Formula  Space group  System  Theory  Remark  Volume [Å³ per atom]  measured
Ta4CuNi2  Cmmm  -  SevenNet-l3i5 (machine-learned potential)  -  15  -
ThCdNAs  R-3m  under uniaxial strain of -1.5% in the [11-20] direction  r²SCAN  -  21  -
Hf3TiIn  Imm2  -  PET-OMAD-S (machine-learned potential)  -  21  -
Nb3Ru2Mo2  R-3m  -  PET-OMAD-S (machine-learned potential)  -  16  -
InAl2PAs2  Immm  -  PET-OMat-S (machine-learned potential)  -  19  -
Cu2Sc2STe3  C2  +0.5% biaxial strain in the (100) plane  HSE  -  24  -
B19 TiAu  -  -3% equibiaxial strain in (100)  HSE  -  16  unstrained TiAu (Pm-3m): volume 17.23 Å³/atom (diffraction)
antifluorite lithium telluride  -  -  optPBE-vdW  -  23  volume 22.93 Å³/atom (diffraction)
AuAl  P213  -  HSE12s+SOC  -  16  -
bismuth niobate  Cmc2_1  +2% equibiaxial strain in (001)  PET-OMAD-S (machine-learned potential)  -  14  unstrained BiNbO4 (P-1): volume 13.55 Å³/atom (diffraction)
Pt5Au  P4/mmm  +1.2% equibiaxial strain in (001)  r²SCAN  -  16  -
SnPt2Se6  R-3  -  rVV10  doubtful: it relaxed to a cell whose proportions differ from the given one's by over 8%  24  -
TeSe2  C2  -  HSE06+D3(BJ)  -  27  -
zirconium monotelluride  I4_1md  -  rev-vdW-DF2  -  24  ZrTe (P-6m2): volume 23.63 Å³/atom (diffraction)
Fe2Pd4CuPt  Cmmm  -  HSE  -  14  -
SnPb3C2Ge2  Pmm2  +0.8% equibiaxial strain in (001)  r²SCAN+SOC  -  24  -
cotunnite (PbCl2)  Pnma  at 8 GPa  DFT-LDA  -  21  PbCl2 (Pnma) at ambient pressure: volume 25.91 Å³/atom (diffraction)
germanium ditelluride  Fdd2  -  GGA-PBEsol  -  35  -
Ga3PSb2  P3m1  at a pressure of 1 GPa  r²SCAN  -  25  -
Si3Ge2Sn  I-4m2  -  vdW-DF3-opt2  -  23  -
Cd4Hg2S3TeSe2  Cm  -2.4% biaxial strain in the (001) plane  r²SCAN  -  27  -
Cs4AuBr2Cl  P2/m  -  PET-MAD-S 1.6 (machine-learned potential)  -  47  -
Ir3Ge  I4/mcm  -  HISS  -  14  -
SrAg4  I4/mmm  -  SevenNet-l3i5 (machine-learned potential)  -  23  -
SrPdF6  R-3m  -  r²SCAN  -  13  -
Zr4Se3S5  Cm  -  rVV10  -  25  -
MgZn2Se3  Cm  -  optB88-vdW  -  24  -
BaSr3Au4Sn2  C2  -  GGA-PBEsol  -  27  -
RhNiCuAl3  Amm2  -  HSE  -  13  -
W5Pt  Cmmm  -  r²SCAN  -  16  -
Ni3SnN  Pm-3m  -  GGA-PBEsol  -  11  -
rhombohedral aluminum carbide  -  +1.5% equibiaxial strain in (11-20)  SCAN+rVV10  -  12  unstrained Al4C3 (R-3m): volume 11.42 Å³/atom (diffraction)